Al2(HPO3)3 (P63/m): calculated and measured properties

Volume: calculated: MACE-MPA-0 (machine-learned potential) 11.78 Å³/atom; DFT (PBE) 11.85 Å³/atom; r2SCAN meta-GGA 11.23 Å³/atom; r2SCAN+rVV10 10.89 Å³/atom | lab: 11.14 Å³/atom (293 K, diffraction)
Lattice constant c: calculated: DFT (PBE) 7.192 Å | lab: 7.086 Å (293 K, diffraction); 7.124 Å (291 K, diffraction)
Lattice constant a: calculated: DFT (PBE) 8.042 Å | lab: 7.858 Å (293 K, diffraction)